According to PET-OMat-S (machine-learned potential), LaOs3Pb2 (P6/mmm, no. 191) (remark: without LO-TO splitting) has a highest phonon wavenumber at q = 0 (without LO–TO splitting) of 188 1/cm. At the MACE-MPA-0+D3(BJ) (machine-learned potential) level, ScGa3O6 (R3, no. 146) shows a lowest ω_opt(Γ) (< 0 if imaginary) of 154.5 1/cm. At the MS2 level, rhombohedral Sb shows a mean atomic volume of 29.3 Å³ per atom. When it is measured, the volume is 29.96 Å³/atom (4 K, diffraction). At the TPSS level, TaVGe2 (R-3m) (remark: not the ground state) shows a density of states within about 0.2 eV of the Fermi energy of 1.043 states/eV per atom, a mean Fermi speed of 2.182 10⁵ m/s, a DOS spin polarization near E_F of 41.86 % and a highest spin moment of any atom of 1.169 μB. At the DFT (PBE) level, a two-dimensional structure of TiS2 shows a CBM depth below vacuum of 5.73 eV. According to GFN1-xTB (tight binding), In2PAs (P-4m2) (remark: without LO-TO splitting) has a highest phonon wavenumber at q = 0 (without LO–TO splitting) of 327 1/cm. At the MACE-MPA-0 (machine-learned potential) level, CdGeO3 (R-3c) shows a bulk modulus B_0 of 177 GPa. At the DFT (LDA) level, CuGaS2 (P3m1, no. 156) (-4.5% (0001) biaxial strain, out-of-plane dimension fixed) shows a density of states within about 0.2 eV of the Fermi energy of 0.099 states/eV per atom. At the DFT (PBE) level, Pt3Cd4 (C2/m, no. 12) ((001) biaxial strain, ε = -1.5%) shows a longest Pt–neighbour distance in the first coordination sphere of 2.866 Å and an out-of-plane strain normal to (001) of 1.688 %. According to DFT (PBEsol), delta′-Ti2N ((001) biaxial strain, ε = -3%) has a mean atomic volume of 11.8 Å³ per atom. When unstrained Ti2N (I41/amd) is measured, the volume is 12.58 Å³/atom (diffraction). According to PET-OMat-S (machine-learned potential), VCr3N4 (Pmmm, no. 47) (remark: not the ground state) has a heat of formation of -0.59 eV per atom. At the PW91 level, CrMoO6 (P4mm, no. 99) (remark: doubtful: it relaxed to a cell whose proportions differ from the given one's by over 8%) shows a heat of formation of -1.72 eV per atom.